First-principles data

| Formula | Symmetry | System | observed | Method | Remark | Result |
|---|---|---|---|---|---|---|
| Sc₂InAl₂N₅ | R3m, rhombohedral | - | - | HSE06 hybrid DFT | without LO-TO splitting | highest Γ-point phonon frequency 746 1/cm |
| InGa₂NSb₂ | Cm, monoclinic | - | - | DFT-LDA | - | atomic volume 23 Å³ per atom |
| Ti₃HfC₂N₂ | Cmmm, orthorhombic | on the lattice of Ti3NbC2N2 | - | HISS | - | calculated VBM–CBM gap 0.0 eV |
| Ba₃SrTa₂O₉ | P3̄m1, trigonal | -2% biaxial strain in the (0001) plane | unstrained Ba3SrTa2O9 (P-3m1): a = 5.95, c = 7.47 Å (powder) | r2SCAN meta-GGA | - | lattice parameter a 5.842 Å; cell length c 7.766 Å; volumetric mass density 7.273 g/cm³; average nearest-neighbor distance 2.170 Å; shortest Ba–X distance (X in the first shell) 2.879 Å; longest Ba–neighbour distance in the first coordination sphere 2.923 Å |